First-principles data

Compound & Space group & Case & Theory & Remark & Result & measured \\
\hline
rhombohedral GaLaO$_{3}$ & #167 & - & r²SCAN & - & E$_{f}$ -2.97 eV atom⁻¹ & - \\
alpha-B & #166 & - & r²SCAN & - & theoretical E$_{g}$^dir 2.042 eV & B (amorphous): smallest direct gap = 2.08 eV (298 K, onset of direct absorption, tentative assignment, 0.37 um film, optical absorption) \\
tetragonal NiFe$_{2}$Ta & #123 & under 2.5 GPa & PBEsol+DMFT & - & theoretical bandgap 0.00 eV & - \\
SrZn2GaSi & I4mm & - & PBEsol & - & electrical resistivity at 300 K 14.7 uOhm cm & - \\
cubic SnPdZr & #216 & - & r²SCAN & without LO-TO splitting & maximum zone-center phonon frequency (no LO-TO splitting) 196 cm-1 & - \\
W4CuAl3 & P3m1 & - & EAM (force field) & - & lowest ω$_{opt}$(Γ) (< 0 if imaginary) 20.04 cm-1 & - \\
LaNbO4 & I41/a & - & r2SCAN+D3(BJ) & - & theoretical bandgap 4.67 eV & LaNbO4 (monoclinic fergusonite, C2/c): band gap = 4.35 eV (powder, UV-vis diffuse reflectance) \\
tetragonal ordered CdS$_{0.75}$Se$_{0.25}$ & #115 & - & DD-RSH-CAM & - & theoretical bandgap 2.40 eV & - \\